With DFT (PBE), we obtain for the (110) surface of TiSiGe (F222) (8.4 Å film) a DOS near E_F (about ±0.2 eV) of 0.553 states/eV per atom.
Calculations on B2 RuTi (110) (Pm-3m, cubic) (6.5 Å slab) with DFT-LDA yield a DOS near E_F (about ±0.2 eV) of 0.772 states/eV per atom.
Calculations on Mn2SbPSe6 (R3) with DFT (PBEsol) yield a DOS near E_F (about ±0.2 eV) of 0.339 states/eV per atom, a DOS spin polarization near E_F of 99.00 % and a maximum atom-resolved spin moment of 4.064 μ_B.
With DFT (PBE), we obtain for nickel a DOS near E_F (about ±0.2 eV) of 1.609 states/eV per atom, a Fermi velocity averaged over the Fermi surface of 2.946 10⁵ m/s, a DOS spin polarization near E_F of -79.35 % and a maximum atom-resolved spin moment of 0.676 μ_B. In experiments on it, the ordered moment is 0.6 μB (for Ni, reduced to saturation at 0 K).